DFT results

formula; space group; case; experimental value; functional; remark; result
Co3RuSi4; R3; -1% biaxial strain in the (0001) plane; -; MACE-MPA-0 (machine-learned potential); -; "energy relative to the unstrained cell 2.961 meV/atom; mean in-plane stress, positive in tension -4.218 GPa"
Ni5Fe; P-3m1; -; -; EAM (force field); -; volume 10.8 Å³ per atom
TaSi; Cmmm; -; -; DFT (PBE); -; volume 15.9 Å³ per atom
GaMgSe2I; P2/m; -; -; DFT (PBEsol); -; energy of formation -0.59 eV per atom
ordered W0.5Mo0.5O3; P4/nmm; -; -; HSE06@PBE; -; theoretical smallest direct gap 1.811 eV
HfWO4; P2/c; -; -; DFT (PBEsol); -; volume 11.6 Å³ per atom
PbSiBr6; C2; -; -; revPBE+D3(BJ); -; theoretical smallest direct gap 2.169 eV
Ga2AlInO6; R3; -3% biaxial strain in the (0001) plane; -; DFT (PBE); -; "energy relative to the unstrained cell 26.95 meV/atom; mean in-plane stress, positive in tension -13.93 GPa"
IrPd2Ti; Fm-3m; -; -; DFT (PBEsol); without LO-TO splitting; top optical phonon 135 cm⁻¹
CsCl-type AuLu; -; -; -; DFT (PBE); -; "elastic constant C44 42.10 GPa; Drude plasma energy (mean over directions) 5.750 eV; resistivity times mean free path, ρλ (mean over directions) 11.79 10⁻¹⁶ Ω m²; Poisson's ratio (Hill average) 0.323; longitudinal speed of sound in a polycrystal 3.227 km/s; transverse speed of sound in a polycrystal 1.651 km/s"
ordered Mg0.75Cd0.25F2; C2/m; -; -; DFT (PBEsol); -; "density 3.894 g/cm³; mean distance to the nearest neighbour 2.009 Å; lattice constant a 9.396 Å; lattice constant b 6.370 Å; lattice constant c 4.807 Å; β of the conventional cell 90.72 °"
titanium carbide; Fm-3m; on the lattice of TiN; unstrained TiC (Fm-3m): Poisson's ratio 0.19 (ceramic, 298 K, hot-pressed, pulse echo overlap), longitudinal speed of sound 10.09 km/s (ceramic, 96% dense, pulse-echo ultrasonic), transverse speed of sound 6.1 km/s (ceramic, 96% dense, pulse-echo ultrasonic), Debye temperature 935 K (300 K); r2SCAN meta-GGA; -; "Poisson's ratio (Hill average) 0.229; longitudinal speed of sound in a polycrystal 11.04 km/s; transverse speed of sound in a polycrystal 6.548 km/s; elastic Debye temperature 1020 K"
Cu6TaTi; Pmm2; -; -; DFT-LDA; -; density of states within about 0.2 eV of the Fermi level 0.483 states/eV per atom
ordered Sn0.25Ge0.75O2; P2; -; -; optB88-vdW; -; mean electron mass 0.17 electron masses
Al5C3N; P63/mmc; -1% uniaxial strain along [0001]; -; MS2; -; theoretical smallest direct gap 2.355 eV
Zr3Hf2CN4; I4mm; -; -; DFT (PBE); -; density of states within about 0.2 eV of the Fermi level 0.310 states/eV per atom
ordered NiGe0.5Si0.5; P21/m; -; -; LAK; -; density of states within about 0.2 eV of the Fermi level 0.247 states/eV per atom
In2BP2As; Imm2; -; -; PET-OMAD-S (machine-learned potential); -; volume 20.8 Å³ per atom
In3Ni4Au; P-6m2; at 5 GPa; -; DFT (PBEsol); -; net moment 0.24 μB per atom
ordered Cs0.5Rb0.5ScSe2; C2/m; -; -; PBE0; -; theoretical band gap 3.08 eV
selenium; P3121; +2% biaxial strain in the (0001) plane, other dimensions held; unstrained Se (P3221): smallest direct gap 1.95 eV (at an unstated temperature); HSE06 hybrid DFT; -; theoretical smallest direct gap 1.327 eV
Pt2Bi; P4/nmm; -; -; DFT (PBE); -; "density 16.54 g/cm³; mean distance to the nearest neighbour 2.830 Å; lattice constant a 4.016 Å; lattice constant c 7.460 Å; mean distance from the Bi site to its 9 nearest neighbours 3.071 Å"
MgSnGe2N4; Cm; -; -; DFT (PBE); -; hole mass (harmonic mean over directions) 0.804 m_e
Ta5P6; P63/mcm; +3% uniaxial strain along [11-20]; -; DFT (PBE); -; volume 17.2 Å³ per atom
B2 W0.5Mo0.5; -; -4.5% uniaxial strain along [111]; -; EAM (force field); -; volume 15.6 Å³ per atom
ordered Cd0.2Hg0.4Zn0.4S; Imm2; +1.5% biaxial strain in the (010) plane; -; PBE+D3(BJ); -; mean electron mass 0.08 electron masses
HfV3C4; C2/m; -; -; DFT-LDA; doubtful: it includes the strain energy of another functional's geometry; energy of formation -0.60 eV per atom
W2VCN2; Cm; +1.5% biaxial strain in the (010) plane; -; DFT (PBEsol); -; "lattice constant a 7.505 Å; lattice constant b 2.820 Å; lattice constant c 5.706 Å; density 12.91 g/cm³; mean distance to the nearest neighbour 2.138 Å; shortest distance from C to its first shell of neighbours 2.158 Å"
cubic barium zirconate; -; -; band gap 5.0 eV (perovskite, powder, optical spectroscopy); GW (G0W0@PBEsol); -; theoretical band gap 4.66 eV
Fe2Ga2SiO8; C2/m; -; -; PBE+U; -; "lattice constant a 12.60 Å; lattice constant b 2.997 Å; lattice constant c 9.487 Å; β of the conventional cell 126.0 °"
CuPt-ordered Ga0.5In0.5As; -; -; -; DFT (PBEsol); -; lowest optical phonon at the zone centre (negative if imaginary) 46.15 cm⁻¹
Al3AsSb2; Imm2; -; -; PBE+D3(BJ); doubtful: it includes the strain energy of another functional's geometry; energy of formation -0.17 eV per atom